Formula, Symmetry, System, observed, Theory, Atomic volume [Å³/atom]
AgNiSi₆Sr₂, "Amm2, No. 38", -, -, HSE06, 18.4
Al₂RhRu₂Ti, "Cmmm, No. 65", -, -, HSE06, 13.5
Cd₃HgSe₂Te₂, "Cmm2, No. 35", -, -, PET-OMAD-S (machine-learned potential), 31.2
Ir2PbGe, P-6m2, -, -, AM05, 18.3
CoMo₃, "Immm, No. 71", [001] axis strained uniaxially by +0.5%, -, r²SCAN, 14.7
Ge₂Sn, "P3̄m1, No. 164", biaxially strained by +0.5% in the (0001) plane, -, HSE06, 27.1
STe, "P1, No. 1", -, -, SCAN+rVV10, 28.1
Mg₅SSe₄, "I4/mmm, No. 139", biaxially strained by +0.75% in the (001) plane, -, r²SCAN, 20.1
Cd4Cl3FAt4, I-42m, -, -, BEEF-vdW, 32.9
HfSSe₇Sn₃, "P3m1, No. 156", biaxially strained by +2.4% in the (0001) plane, -, r2SCAN+D3(BJ), 26.4
BiSBr, P21/m, -1.6% biaxial strain in the (100) plane, unstrained BiSBr (Pnma): volume 26.00 Å³/atom (diffraction), r2SCAN+D3(BJ), 30.2
VMo3Cu4Al4, I4mm, at 4 GPa, -, r2SCAN+SOC, 13.5
Ca₂Ni₂Re, "C2/m, No. 12", -, -, PBEsol, 18.4
Ag₂Ni₃Y, "P6/mmm, No. 191", -, -, HSE06, 16.0
TeTi₂, "I4/mmm, No. 139", -, -, TM, 17.8
Ba₂BiLaO₆, "C2/m, No. 12", [010] axis strained uniaxially by -1.5%, -, PET-OMAD-S+D3(BJ) (machine-learned potential), 16.5
Cd₂Mg₂Se₅Zn, "I4̄m2, No. 119", -, -, PET-MAD-S 1.6 (machine-learned potential), 26.5
Br₂CaHg, "R3̄m, No. 166", -, -, r2SCAN+rVV10, 39.4
TiCu3, Pmmn, -, -, r²SCAN, 12.6
Al₂CuPdTa₂, "C2/m, No. 12", -, -, r²SCAN, 14.9
CuF₃, "C2/m, No. 12", biaxially strained by -1.6% in the (001) plane, -, rVV10, 12.3
NbRh3, Pm-3m, +3% biaxial strain in the (110) plane, unstrained NbRh3 (Pm-3m): volume 14.34 Å³/atom (diffraction), WC, 15.0
Ti2RuCu, Fm-3m, -, -, HSE06, 14.3
Al₂InN₆Y₃, "C2/m, No. 12", -, -, r²SCAN, 12.6